Formula; Symmetry; System; Theory; Remark; Result; experimental value
AlGeSr; P-6m2, #187; (11-20) slab, thickness t = 6.5 Å; DFT (PBE); -; calculated band gap 0.00 eV; bulk AlGeSr (P-6m2): band gap = 0 eV (a metal, no gap)
Cu4BiAs2PS4; Pm; -; DFT (PBEsol); -; "density of states within about 0.4 eV of the Fermi level 0.141 states/eV per atom; energy of mixing from Cu4BiAs3S4 and Cu4BiP3S4 in the Pm structure 1.848 meV/atom"; -
rock salt europium sulfide; Fm-3m, #225; Sb_S center, Sb doping level: 6.25%; DFT (PBE); -; "lattice constant a 5.887 Å; mean distance from the doped site to its 6 nearest neighbours 3.044 Å; change in volume per atom 2.674 %"; -
GaInSSe; R3m, #160; 2D sheet, number of layers: 1; PBE0@PBE; -; calculated smallest direct gap 2.902 eV; -
GaInNSb; P3m1, #156; -; DFT (PBEsol); -; formation energy 0.10 eV/atom; -
SnPb3S4; Pm-3m; -; DFT (PBEsol); -; volume 25.3 Å³/atom; -
As2Ga5P2Sb; I-4m2, #119; -; PET-OMat-S (machine-learned potential); -; volume 23.7 Å³/atom; -
CsPbIBr2; P4/mmm; -; r2SCAN meta-GGA; doubtful: the cell and its end members may not have kept one structure; energy of mixing from CsPbBr3 and CsPbI3 in the Pm-3m structure 4.452 meV/atom; -
CoPt2Ni; Cmmm; -; MACE-MPA-0 (machine-learned potential); -; formation energy -0.09 eV/atom; -
GeSe2Sn; Pmc2_1, #26; 2D sheet, number of layers: 1; DFT (PBE); doubtful; ionization energy 4.83 eV; -
HfZrO4 (HZO); Pc, #7; neutral V_O center (site 2 of 4), relative to the pure elements, supercell of 24 atoms; DFT (PBE); -; formation energy 6.30 eV; -
BCoFe; Fmmm, #69; (110) slab, thickness t = 5.4 Å; DFT (PBEsol); -; net magnetic moment 1.07 μB/atom; -
SrFe2As2 (Sr-122); I4/mmm, #139; (101) slab, thickness t = 3.7 Å; DFT (PBEsol); -; ionization energy 4.54 eV; -
HfSn2S4Se2; Cm; sheet, 2 layers; PBE+D3(BJ); -; "mean distance to the nearest neighbour 2.594 Å; height between the outermost atoms 9.136 Å; mean spacing of the layers 5.964 Å"; -
L12 Pt3Zn; Pm-3m, #221; (111) slab, thickness t = 9.1 Å; DFT (PBE); -; "mean distance to the nearest neighbour 2.736 Å; distance between the film's outermost nuclei 6.900 Å; shortest distance between two atoms 2.725 Å"; -
Hf2ZrTiO8; I-42m; -; DFT (PBE); -; volume 11.2 Å³/atom; -
LiHg3; P63/mmc; Ag substituting for Li, under +1.2% of biaxial strain in the (0001) plane, 1 in 6; DFT (PBEsol); -; substitution energy 1.17 eV; -
BiSeTeTl; R3m, #160; -; HSEsol; -; calculated smallest direct gap 0.253 eV; -
Al2S3 (aluminum sulfide); R-3c, #167; neutral V_Al center, 40-atom supercell, S-rich conditions; PET-MAD-S 1.6 (machine-learned potential); -; formation energy 2.49 eV; -
CoMnTi2; P4/mmm, #123; -; r2SCAN meta-GGA; -; net magnetic moment 0.06 μB/atom; -
Co2Si2TiV; P2_1/m, #11; (010) slab, thickness t = 3.6 Å; DFT-LDA; -; "mean distance to the nearest neighbour 2.259 Å; distance between the film's outermost nuclei 2.027 Å; shortest distance between two atoms 2.186 Å"; -
melonite (nickel ditelluride); -; (10-10) slab, thickness t = 6.7 Å; DFT (PBEsol); -; surface energy 0.62 J/m2; -
Ga2SSe; -; 2D sheet; HSE06 hybrid DFT; -; "calculated widest gap near the Fermi level 2.936 eV; calculated gap between filled and empty levels 2.936 eV"; -
GeNiTi; Pnma, #62; (010) slab, thickness t = 5.6 Å; DFT (PBEsol); -; work function 4.61 eV; -